Simulation summary

Compound, Space group, Case, Functional, Remark, Result, measured
tetragonal HfCo3Zn2, "P4/mmm, #123", -, HSE06, doubtful: the cell isn't fully relaxed, volume per atom 15 Å³ per atom, -
trigonal HfZr2S2Se4, "P3m1, #156", -, MACE-MPA-0+D3(BJ) (machine-learned potential), -, lowest optical phonon frequency at Γ (imaginary shown as negative) 19.21 cm⁻¹, -
tetragonal Ag3BiTe4, "I4/mmm, #139", -, HSE06, without LO-TO splitting, highest optical phonon frequency at Γ 110 cm⁻¹, -
orthorhombic W2SiC, "Imm2, #44", -, RPA@r2SCAN, -, formation energy from the elements 0.3 eV atom⁻¹, -
wolframite-type MgWO4, P2/c, "+2% biaxial strain in the (001) plane, other dimensions held", PBEsol, without LO-TO splitting, highest optical phonon frequency at Γ 878 cm⁻¹, "unstrained MgWO4 (wolframite, P2/c): highest zone-centre phonon 916.8 cm⁻¹ (highest Raman-active mode (Ag); infrared modes not listed, Raman spectroscopy)"
trigonal SrBiAsO6, "P312, #149", -, BEEF-vdW, -, formation energy from the elements -1.6 eV atom⁻¹, -
tetragonal Fr2LuAgI2Br4, "I4/mmm, #139", -, PET-MAD-S 1.6 (machine-learned potential), -, max. Γ phonon freq. (computed cell) 164.8 cm⁻¹, -
orthorhombic MgCd4S2Se3, "Imm2, #44", "biaxial ε∥ = -1.5%, (001) plane", PET-OMat-S (machine-learned potential), -, elastic strain energy 1.835 meV/atom; mean in-plane stress σ∥ (positive = tensile) -0.712 GPa, -
rhombohedral B4N2PAs, "R3m, #160", uniaxial strain ε = -1.5% along [0001], TM, -, electronic DOS in a window of about ±0.2 eV centered on the Fermi energy 0.023 states/eV per atom, -
V2PtC, R3m, -, r2SCAN-L, -, volume per atom 12 Å³ per atom, -
orthorhombic GaAl2N3, "Imm2, #44", under 9 GPa pressure, r²SCAN, -, "lowest optical phonon frequency at Γ (imaginary shown as negative) 225.4 cm⁻¹; Tr(κL)/3 at 300 K 143.3 W/m·K; isotopically pure lattice thermal conductivity κ_pure at 300 K, averaged over x, y and z 152.0 W/m·K", -
tetragonal CsNaOsO4, "I-4, #82", -, r²SCAN, -, a-axis length 6.378 angstrom; lattice parameter c 8.043 angstrom; density 4.163 g cm⁻³; average nearest-neighbor distance ⟨dNN⟩ 2.055 angstrom, -
orthorhombic HgSiS, "Pmn2_1, #31", -, r²SCAN, -, volume per atom 24 Å³ per atom, -
orthorhombic V5Ni, "Cmmm, #65", under 3 GPa pressure, MEAM (force field), without LO-TO splitting, highest optical phonon frequency at Γ 338 cm⁻¹, -
tetragonal WAl, "P4/mmm, #123", same cell size and shape as TiAl, SevenNet-0 (machine-learned potential), without LO-TO splitting, highest optical phonon frequency at Γ 252 cm⁻¹, -
rhombohedral In2AsSb, "R-3m, #166", -, PBEsol, -, volume per atom 25 Å³ per atom, -
orthorhombic lanthanum oxysulfide (La2O2S), "Pnnm, #58", -, MACE-MPA-0 (machine-learned potential), doubtful, formation energy from the elements -3.2 eV atom⁻¹, "La2O2S (P-3m1): formation enthalpy -1724 kJ/mol, or -3.573 eV/atom (powder, average of compiled experimental values)"
orthorhombic Sc2InN3, "Immm, #71", uniaxial strain ε = +3% along [100], r2SCANh, -, calculated lowest direct bandgap 2.736 eV, -
trigonal TaWN, "P31m, #157", same cell size and shape as TaNbN, PBEsol+SOC, -, electronic DOS in a window of about ±0.2 eV centered on the Fermi energy 0.469 states/eV per atom, -
HfAg2, P4/nmm, -, r²SCAN, doubtful, electronic DOS in a window of about ±0.2 eV centered on the Fermi energy 0.263 states/eV per atom, -
rhombohedral KBiSSe, "R3m, #160", -, PET-MAD-S 1.6 (machine-learned potential), -, volume per atom 29 Å³ per atom, -
rhombohedral CsBaN3O6, "R3, #146", -, PBEsol, doubtful, hole eff. mass (directional harmonic avg.) 3.273 m_e, -
Sr2ZnO3, Pnma, +2% biaxial strain in the (100) plane, HSE06, -, calculated lowest direct bandgap 4.135 eV, -
tetragonal W5Fe, "P4/mmm, #123", -, PBEsol, -, bulk modulus 301 GPa, -
hexagonal BaZnGa, "P6_3/mmc, #194", same cell size and shape as SrZnGa, HSEsol, doubtful: it relaxed to a cell whose proportions differ from the given one's by over 8%, electronic DOS in a window of about ±0.2 eV centered on the Fermi energy 0.663 states/eV per atom, -
trigonal Al3AsSb2, "P3m1, #156", "biaxial ε∥ = -1.6%, (0001) plane", r²SCAN, without LO-TO splitting, highest optical phonon frequency at Γ 366 cm⁻¹, -
monoclinic magnesium sesquicarbide (Mg2C3), "C2/m, #12", "biaxial ε∥ = +1.5%, (100) plane", HISS, -, lowest optical phonon frequency at Γ (imaginary shown as negative) 224.7 cm⁻¹, -
tetragonal MnFe2CuN, "P4/mmm, #123", -, r²SCAN, -, electronic DOS in a window of about ±0.2 eV centered on the Fermi energy 0.450 states/eV per atom; spin polarization around the Fermi energy -53.18 %; maximum local spin moment 3.302 Bohr magnetons, -
rhombohedral TlSiP, "R3m, #160", -, PET-MAD-S 1.6 (machine-learned potential), -, GH 31.96 GPa; Young's modulus (Voigt–Reuss–Hill average) 82.24 GPa; elastic stiffness constant C11 105.2 GPa; elastic stiffness constant C12 45.04 GPa; elastic stiffness constant C13 34.74 GPa; elastic stiffness constant C33 140.6 GPa, -
rhombohedral Cu5Pb, "R32, #155", -, r²SCAN, -, lowest optical phonon frequency at Γ (imaginary shown as negative) 29.59 cm⁻¹, -
hexagonal rubidium phosphide (Rb3P), "P6/mmm, #191", -, PET-OMat-S (machine-learned potential), -, volume per atom 56 Å³ per atom, -
monoclinic ZrSSe, "P2_1/m, #11", -, MS2, doubtful: it includes the strain energy of another functional's geometry, formation energy from the elements -1.6 eV atom⁻¹, -